First-principles data

Task: estimate the rVV10 result for C26H26S2 (space group P-1) (at 3 GPa) (remark: doubtful: the cell isn't fully relaxed).
Answer: mean electron mass 2.33 electron masses

Task: estimate the r2SCAN meta-GGA result for Rh6PdCu (space group C2/m) (-0.75% biaxial strain in the (001) plane).
Answer: computed band gap 0.0 eV

Q: What does DFT (PBEsol) give for Mo3P2 (space group P4/mbm)?
A: The lowest optical phonon at the zone centre (negative if imaginary) is -71.68 cm⁻¹, the reflectance at 589 nm is 66.49 %, the refractive index at 589 nm is 2.600, the extinction coefficient at 589 nm is 4.251, the refractive index at 193 nm is 2.307 and the extinction coefficient at 193 nm is 2.495.

Q: What does DFT-LDA give for In2SnSTe2 (space group P3m1) (remark: doubtful: it includes the strain energy of another functional's geometry)?
A: The energy of formation is -0.3 eV per atom.

Q: What does rVV10 give for hexagonal Sb2Te (space group P-3m1)?
A: The density of states within about 0.2 eV of the Fermi level is 0.060 states/eV per atom.

Experimentally, RbCoF3 (perovskite, Pm-3m) has a density of 4.76 g/cm³.
Task: estimate the r2SCAN meta-GGA result for RbCoF3 (rubidium cobalt fluoride) (space group P4/mmm).
Answer: lattice constant a 4.080 Å, lattice constant c 4.124 Å, density 4.872 g/cm³ and mean distance to the nearest neighbour 2.213 Å

Task: estimate the SevenNet-0 (machine-learned potential) result for Zn3CuO4 (space group P-43m).
Answer: volume 12 Å³ per atom

Task: estimate the r2SCAN meta-GGA result for Ca2N2S (space group C2/c) (at 8 GPa).
Answer: density of states within about 0.2 eV of the Fermi level 0.540 states/eV per atom

Task: estimate the OFR2 result for Mg3TeSe2 (space group Immm) (+2% biaxial strain in the (010) plane, other dimensions held).
Answer: hole mass (harmonic mean over directions) 0.540 m_e, energy relative to the unstrained cell 7.322 meV/atom and mean in-plane stress, positive in tension 2.665 GPa

Q: What does r2SCAN+SOC give for KVN2 (space group Fd-3m)?
A: The volume is 17 Å³ per atom.

Task: estimate the PBEsol+DMFT result for CsRhS2 (space group R3m).
Answer: largest lasting moment of a d shell in the paramagnet 0.023 μB and largest instantaneous moment of a d shell 1.170 μB

Q: What does MACE-MPA-0 (machine-learned potential) give for Mn5Ga2Ge (space group I-4m2) (+2% biaxial strain in the (001) plane) (remark: not the ground state)?
A: The volume is 13 Å³ per atom.

Task: estimate the HSE06 hybrid DFT result for InAl2P3 (space group C2/m).
Answer: computed smallest direct gap 1.323 eV

Experiment gives unstrained MnGe (B20 cubic, P213) an ordered moment of 1.83 μB (for Mn, 10 K, neutron powder diffraction).
Q: What does r2SCAN meta-GGA give for MnGe (manganese monogermanide) (space group P213) (+1% biaxial strain in the (111) plane)?
A: The density of states within about 0.2 eV of the Fermi level is 0.519 states/eV per atom, the spin polarisation near the Fermi level is -14.18 % and the largest spin moment on one atom is 2.925 μB.

Task: estimate the DFT (PBEsol) result for Ga3Al2As4Sb (space group Cm).
Answer: mean electron mass 0.05 electron masses

Task: estimate the HSE06 hybrid DFT result for Cd2SbPO6 (space group Cmcm).
Answer: computed band gap 4.0 eV

Task: estimate the HSE12s result for Co4RhNiAl6 (space group Imm2) (-0.5% uniaxial strain along [001]).
Answer: computed band gap 0.0 eV

Task: estimate the r2SCAN meta-GGA result for InAl3SbAs3 (space group P3m1).
Answer: mean electron mass 0.12 electron masses

Q: What does DFT (PBEsol) give for V2AuAl (space group I4/mmm)?
A: The density of states within about 0.2 eV of the Fermi level is 0.718 states/eV per atom, the shear modulus (Hill average) is 56.77 GPa, the Young's modulus (Hill average) is 154.5 GPa, the elastic constant C11 is 222.9 GPa, the elastic constant C12 is 214.0 GPa and the elastic constant C13 is 119.5 GPa.

Task: estimate the MACE-MPA-0 (machine-learned potential) result for Mo2TiZr2N5 (space group R3m).
Answer: lowest optical phonon at the zone centre (negative if imaginary) 71.62 cm⁻¹

Task: estimate the RPA@r2SCAN result for SrGa2As2 (space group R-3m).
Answer: energy of formation -0.7 eV per atom

Task: estimate the DFT (PBEsol) result for NiAg8In5 (space group Amm2) (-0.5% biaxial strain in the (001) plane).
Answer: density of states within about 0.4 eV of the Fermi level 0.333 states/eV per atom, energy relative to the unstrained cell 0.342 meV/atom and mean in-plane stress, positive in tension -0.699 GPa

Experimentally, unstrained Pd2Si (Fe2P type (C22), P-62m) has a = 6.528, c = 3.437 Å (Si-rich limit). Experimentally, unstrained Pd2Si (hexagonal, large cell, P-62m) has a density of 9.46 g/cm³.
Task: estimate the r2SCAN meta-GGA result for Pd2Si (palladium silicide) (space group P-62m) (-1% biaxial strain in the (10-10) plane).
Answer: lattice constant c 3.466 Å, density 9.512 g/cm³, mean distance to the nearest neighbour 2.455 Å, shortest distance from Si to its first shell of neighbours 2.397 Å, longest distance from Si to its first shell of neighbours 2.669 Å and strain normal to the (10-10) plane 1.398 %

Q: What does DFT-LDA give for Y6WO12 (space group R-3)?
A: The computed smallest direct gap is 3.227 eV.